[PET-OMat-S (machine-learned potential)] CrFe5Zn2 (I4/mmm, no. 139): volume = 11.9 A^3/atom
[r2SCAN+rVV10] C14H24Ge2 (C2/m): formation energy from the elements = -0.07 eV per atom
[HSE06] scheelite-type O4ScV (I41/a, no. 88), -1.6% strain applied along the [110] axis: unit cell dimension c = 10.68 Å, mass density = 4.255 g/cc, average distance from each atom to its closest neighbor = 1.793 Å, shortest O–neighbor distance in the first coordination shell = 1.705 Å, largest O–ligand distance in the first coordination shell = 1.728 Å, average transverse strain = 0.653 % [experiment: unstrained O4ScV (I41/amd): density 3600 kg/m³]
[MS1] PuSn2 (Cmmm, no. 65): DOS near E_F (about ±0.4 eV) = 2.192 states/eV per atom, highest spin magnetic moment among all atomic sites = 5.345 μB
[MS1] HfSe4Zn2 (I-42m, no. 121): formation energy from the elements = -0.80 eV per atom
[mTASK] LaAlSiO (P63mc), at 2.5 GPa: theoretical electronic band gap = 1.22 eV
[N12] Ag2AlBaMg (F222, no. 22), F222 ordered phase: theoretical electronic band gap = 0.00 eV
[HSE06] AlO6Sr2Ta (P4/mmm, no. 123), initial structure: P4/mmm, variant 2: theoretical E_g (direct) = 3.095 eV, energy relative to the P4/mmm (form 1) phase = 5.84 meV per atom
[LDA] IrCo2Cu2Al (Imm2): magnetization M = 0.36 μB/atom
[PBEsol] PtPd2Al (Fmmm), +2% uniaxial strain along [100]: DOS near E_F (about ±0.2 eV) = 0.533 states/eV per atom, elastic strain energy = 0.451 meV per atom, uniaxial stress (+ tensile, − compressive) = 0.814 GPa
[PBEsol] C4H7I2NTe2 (Cc), +2.4% uniaxial strain along [001] (remark: doubtful): electron band mass = 1.95 m0
[LDA] Mn2Ir3Ge (P-3m1), at 6 GPa: DOS near E_F (about ±0.2 eV) = 0.543 states/eV per atom, degree of spin polarisation around E_F = 18.08 %, highest spin magnetic moment among all atomic sites = 3.344 μB
[PBE0-1/3] C2H6N10S2 (P-1): theoretical electronic band gap = 4.79 eV
[LDA] TiCrAs (P-62m) (remark: doubtful: it includes the strain energy of another functional's geometry): formation energy from the elements = -0.66 eV per atom
[PBEsol] Cu2CdSnS4 (I-42m), on the lattice of Cu2MnSnS4: average distance from each atom to its closest neighbor = 2.289 Å, Cd-site bond length averaged over the 4 nearest neighbours = 2.479 Å
[r²SCAN] Co4CuNiPt4 (Cm, no. 8), at 1.5 gigapascals: DOS near E_F (about ±0.2 eV) = 0.812 states/eV per atom, degree of spin polarisation around E_F = -60.42 %, highest spin magnetic moment among all atomic sites = 2.143 μB
[DD-r2SCANH] C6H6O7 (P212121, no. 19), at 1.5 gigapascals: theoretical electronic band gap = 8.80 eV
[HSE06+D3] Bi2O4Sr (C2/m, no. 12), -1% isotropic strain within the (100) plane: largest Bi–ligand distance in the first coordination shell = 2.251 Å, ε_zz (z normal to the (100) plane) = 0.197 %
[PBEsol] CdPb2Se4Zn (Pm, no. 6), at 1 gigapascals: volume = 29.4 A^3/atom
[r2SCAN+D3(BJ)] C18H15BrF3NO (P1, no. 1) (remark: doubtful): directionally averaged hole effective mass (harmonic mean) = 4.393 m0
[r2SCAN+D3(BJ)] S4TiZr (P2/m, no. 10): theoretical electronic band gap = 0.50 eV
[r²SCAN] Ca2O4V (I4/mmm, no. 139), using the Sr2VO4 cell parameters: DOS near E_F (about ±0.2 eV) = 0.265 states/eV per atom, degree of spin polarisation around E_F = 99.28 %, highest spin magnetic moment among all atomic sites = 1.011 μB
[HSE06] CsI3Pb (Cmcm, no. 63): formation energy from the elements = -1.21 eV per atom [experiment: CsI3Pb (Pnma): formation enthalpy -538.9 kJ/mol (solution calorimetry in DMSO)]
[PBEsol] Co2SSe (I-42d): DOS near E_F (about ±0.2 eV) = 1.005 states/eV per atom